compound & symmetry & case & method & result & measured \\
\hline
cubic gallium arsenide & - & - & HSEsol & formation energy -0.45 eV per atom & formation enthalpy -71 kJ/mol (298 K) \\
InAl3N4 & P63mc & - & hybrid DFT (HSE06) & calculated band gap 3.99 eV & - \\
Cu2Sb2Se3 & P21/m & - & r²SCAN+rVV10 & formation energy -0.18 eV per atom & - \\
KLiLaTaO5 & P4/nmm & - & DFT (r2SCAN) & density 5.76 g/cm³; energy above competing phases -1 meV/atom; cohesive energy 6.20 eV/atom & - \\
GaSb3O6 & P21 & - & r²SCAN+rVV10 with the gap of HSE06, with independent particles & film's extinction coefficient k at 193 nm 1.10; film's refractive index n at 193 nm 2.22 & - \\
CAsOF7 & Cm & - & BSE on r²SCAN & linear dichroism of the C K edge 29.30 Mb; depth of the C K edge's first peak under the conduction band by the Bethe-Salpeter equation 7.8 eV & - \\
LiY3S4 & Pm-3m & - & DFT (r2SCAN) & net magnetic moment 0.00 μB per atom & - \\
Hf2IrCuSn2 & I-42d & temperature: 300 & derived from AMSET without the carriers' screening of phonons (r²SCAN's bands fitted to HSE06's, with spin-orbit coupling), and from the phonons' Boltzmann equation (r²SCAN) & peak figure of merit with electrons at 600 K for the lattice scaled from 300 K 0.39 & - \\
L10 CuAu & P4/mmm & - & r²SCAN+rVV10 & formation energy -0.06 eV per atom & formation enthalpy -18 kJ/mol (at 320 K, by liquid tin solution calorimetry) \\
Th2Sn5N2 & I4/mmm & - & r²SCAN+rVV10 & net magnetic moment 0.00 μB per atom & - \\
CuAu-ordered copper aluminum disulfide & - & carriers: electrons & PBEsol, with HSE06's band energies & acoustic phonons' share of the electrons' resistance, to the nearest 5% 5 %; electrons' density-of-states mass on HSE06's bands 0.26 mₑ & - \\
MnP-type palladium monosilicide & Pnma & - & DFT (r2SCAN) & energy above competing phases 2 meV/atom; states at Fermi level 0.25 per eV per atom & - \\
tantalum digermanide (TaGe2) & P6_222 & wavelength: 633, thickness: 10 & DFT (r2SCAN) & least plasma energy over polarisations 3.79 eV; ratio of the second-greatest to the greatest of the three principal plasma energies 0.97; reflectance at 633 nm 55 %; plasmonic quality −ε1/ε2 at 633 nm 0.00; lightness L* 80; redness a* -2 & - \\
HfTa4Ru & P4mm & - & DFT (r2SCAN) & shear modulus 84 GPa; Young's modulus 221 GPa & - \\
CdIn4P4Se & R3m & temperature: 300 & r²SCAN+rVV10 & lattice thermal conductivity along c at 300 K by the Boltzmann equation in r2SCAN 8.35 W/(m K) & - \\
CrMoN4 & P-6m2 & - & hybrid DFT (HSE06) & calculated band gap 0.39 eV & - \\